Crystal & Symmetry & System & Functional & Remark & Result & experiment \\
\hline
In7P3As4 & R3 & Si_P, on 1 of 6 sublattice sites & LDA & doubtful & net spin magnetic moment per cell 0.193 μ_B; largest local spin magnetic moment μ_spin 0.015 μ_B & - \\
MoNi8 & I4/mmm & neutral H_i, 27 atoms per supercell & r²SCAN+rVV10 & - & density of states N(E) averaged over approximately EF ± 0.4 eV 1.138 states/eV per atom & - \\
BaNiCu2 & R-3m & (11-20) surface, 4.2 Å film & BLYP & doubtful: it includes the strain energy of another functional's geometry & surface energy per unit area 0.84 J/m² & - \\
CrIr4 & I4/m & - & MACE-MPA-0 (machine-learned potential) & - & elastic stiffness coefficient c44 238.7 GPa; Poisson's ratio (Hill) 0.261; longitudinal wave speed cL in a polycrystal 5.735 km/s; S-wave velocity of the polycrystalline material 3.263 km/s; θD from the mean sound velocity 447.3 K & - \\
MnFeSi & P-62m & - & PET-OMat-S (machine-learned potential) & - & Hill shear modulus 71.26 GPa; aggregate Young's modulus Y (VRH) 179.8 GPa; elastic stiffness coefficient c11 220.2 GPa; elastic stiffness coefficient c12 47.44 GPa; elastic stiffness coefficient c13 108.7 GPa; elastic stiffness coefficient c33 159.2 GPa & - \\
TiGeO4 & P2_1/c & - & PBEsol & - & enthalpy of formation -2.39 eV/atom & - \\
NbTi3O8 & Pmm2 & Cl substituting for O (site 2 of 6), 1 in 16 & LDA & - & density of states N(E) averaged over approximately EF ± 0.4 eV 0.415 states/eV per atom & - \\
tantalum carbosulfide (Ta2CS2) & - & neutral V_S in a sheet, 35 atoms per supercell & HSE06 & - & density of states N(E) averaged over approximately EF ± 0.4 eV 0.203 states/eV per atom & - \\
Ga3As2Sb & R3 & neutral Sb interstitial, 24-atom cell & r2SCAN & - & theoretical highest occupied to lowest unoccupied eigenvalue gap 0.000 eV & - \\
FrTlCl3 & - & thin film exposing the (110) face, approx. thickness 8 Å, I instead of the outermost Cl & mBEEF & - & ionization potential 5.85 eV & - \\
YCo2Ge2 & Cmme & Zn_Co (5-fold site), on 1 of 12 sublattice sites & MACE-MPA-0 (machine-learned potential) & - & energy of substitution 0.49 eV & - \\
ferric arsenate (FeAsO4) & P-1 & neutral V_O (site 2 of 4), 36-atom supercell, referenced to the pure elements & vdW-DF2 & doubtful: it includes the strain energy of another functional's geometry & ΔEf 1.79 eV & - \\
BaSr4Ca8 & C2/m & - & LDA & doubtful: it includes the strain energy of another functional's geometry & enthalpy of formation 0.04 eV/atom & - \\
Y2SiSe & R-3m & (11-20) facet, 6.1 Å thick film & LDA & doubtful: it includes the strain energy of another functional's geometry & surface energy per unit area 1.58 J/m² & - \\
Mg5Sc4 & I4/mmm & (101) facet, 8.4 Å thick film & HSE06 & doubtful: it includes the strain energy of another functional's geometry & surface energy per unit area 1.23 J/m² & - \\
MnFe2Ni3 & P4/mmm & (101) facet, 4.8 Å thick film & SCAN+rVV10 & - & workfunction 4.42 eV & - \\
D019 Fe3Ga & P6_3/mmc & - & HISS & - & density of states N(E) averaged over approximately EF ± 0.4 eV 0.309 states/eV per atom; spin polarization P close to the Fermi level -27.13 %; largest local spin magnetic moment μ_spin 3.034 μ_B & Fe3Ga (Fm-3m): ordered moment = 2.5 μB (for Fe) \\
BaInAs & Pnma & (100) facet, 7.8 Å thick film & PBEsol & doubtful & density of states N(E) averaged over approximately EF ± 0.2 eV 0.421 states/eV per atom & - \\
CoAl3 & P63/mmc & (0001) surface, 15.0 Å film & HSE06 & - & theoretical electronic band gap 0.00 eV & - \\
NiGaF6 & R-3 & Zn_Ga, on 1 of 4 sublattice sites & r2SCAN & doubtful & energy of substitution 2.88 eV & - \\
La2BiSbO8 & I-4 & - & SevenNet-0 (machine-learned potential) & - & maximum phonon frequency at Γ (simulation cell) 634.0 1/cm & - \\
NbMo3As6 & Cm & neutral Nb_As (site 6 of 6), 30-atom supercell, referenced to the pure elements & PET-OMat-S (machine-learned potential) & - & ΔEf 1.92 eV & - \\
Ni2BiS & Pmma & atomically thin sheet, number of layers: 1 & rev-vdW-DF2 & - & density of states N(E) averaged over approximately EF ± 0.2 eV 0.566 states/eV per atom & - \\
K2FeRuS6 & R3m & - & r2SCAN & - & atomic volume 22.1 Å3/atom & - \\